Calculated properties

| crystal | space group | system | measured | method | remark | E$_{form}$ [eV atom⁻¹] |
|---|---|---|---|---|---|---|
| ZrSe$_2$ (zirconium(IV) selenide) | Fm-3m | - | - | r2SCAN meta-GGA | doubtful: it includes the strain energy of another functional's geometry | -1.2 |
| TaW$_3$Si$_5$ | Cm | - | - | r²SCAN+rVV10 | doubtful: it includes the strain energy of another functional's geometry | -0.2 |
| ZnMnSb$_2$O$_7$ | C2 | - | - | DFT (PBE) | - | -1.3 |
| In$_2$B$_4$N$_3$P$_3$ | Amm2 | - | - | PET-OMAD-S+D3(BJ) (machine-learned potential) | - | 0.1 |
| PbO (plumbous oxide) | - | two-dimensional (2D) nanosheet | - | DFT (PBE) | - | -1.1 |
| Ga$_2$Ta$_3$ | P4/mbm | - | - | DFT-LDA | doubtful: it includes the strain energy of another functional's geometry | -0.3 |
| AlInSc$_2$N$_4$ | P2/m | - | - | revTPSS | doubtful: it includes the strain energy of another functional's geometry | -1.1 |
| ScGe2SbTe5 | P3m1 | - | - | SCAN | doubtful: it includes the strain energy of another functional's geometry | -0.4 |
| Ti$_5$PbBa$_4$O$_{15}$ | P4/mmm | - | - | MACE-MPA-0 (machine-learned potential) | - | -3.1 |
| V$_2$TiNbO$_8$ | Imm2 | - | - | PW91 | doubtful: it includes the strain energy of another functional's geometry | -2.7 |
| zinc-blende Si$_{0.5}$Sn$_{0.5}$ | - | - | - | PET-OMat-S (machine-learned potential) | - | 0.2 |
| Zr2PdNi | P4/mmm | - | - | DFT (PBEsol) | - | -0.5 |
| ordered GeS$_{0.5}$Se$_{0.5}$ | Amm2 | - | - | r²SCAN+rVV10 | doubtful: it includes the strain energy of another functional's geometry | -0.2 |
| Bi$_2$Ag$_3$Rb$_3$ | P-6m2 | - | - | LAK | doubtful: it includes the strain energy of another functional's geometry | 0.0 |
| ZrTi3Si4 | Pm | - | - | DFT-LDA | doubtful: it includes the strain energy of another functional's geometry | -0.9 |
| W3Mo5 | C2 | - | - | PET-OMAD-S (machine-learned potential) | - | 0.0 |
| collinsite (MgCa$_2$H$_4$P$_2$O$_{10}$) | - | - | - | r2SCAN meta-GGA | doubtful: it includes the strain energy of another functional's geometry | -2.5 |
| Nb$_2$Ta$_2$CN$_3$ | P-6m2 | - | - | PET-OMAD-S (machine-learned potential) | - | -1.0 |
| ZnSiS$_3$ | R3c | - | - | PBE+D3 | doubtful: it includes the strain energy of another functional's geometry | -0.6 |
| CuAg$_2$Mo$_2$ | I4mm | - | - | DFT (PBE) | - | 0.4 |
| SnTiCa$_2$O$_6$ | P4/mmm | - | - | DFT (PBE) | doubtful: it includes the strain energy of another functional's geometry | -2.6 |
| GdCo8P5 | Pmmn | - | - | PBE+U | - | -0.7 |
| fluorite-type platinum dialuminide | - | - | formation enthalpy = -252 kJ/mol (quoted from the de Boer and Pretorius compilations) | DFT (PBEsol) | - | -0.9 |
| TiHfSn$_2$O$_6$ | Fm-3m | - | - | r2SCAN meta-GGA | - | -2.5 |
| AuSbS$_2$ | P3m1 | - | - | PBEsol+D3(BJ) | doubtful: it includes the strain energy of another functional's geometry | 0.0 |
| Ca2ZrRuO6 | P4/mmm | - | - | SevenNet-0 (machine-learned potential) | not the ground state | -2.4 |
| CrHfCN | P3m1 | - | - | DFT (PBEsol) | - | -0.5 |
| tetragonal Cs2AgAsBr6 | P4/mmm | - | - | PET-MAD-S 1.6 (machine-learned potential) | - | -1.2 |
| KBiO3 | R-3c | - | - | DFT (PBEsol) | doubtful: it includes the strain energy of another functional's geometry | -1.2 |
| Pb3ZrSn2O9 | Cmmm | - | - | DFT (PBEsol) | - | -1.8 |
| Li$_6$NBr$_3$ | I4/m | I4/m starting geometry | - | MS2 | doubtful: it includes the strain energy of another functional's geometry | -1.1 |
| AgLiKI$_3$ | Pmm2 | - | - | PBE+D3 | - | -1.2 |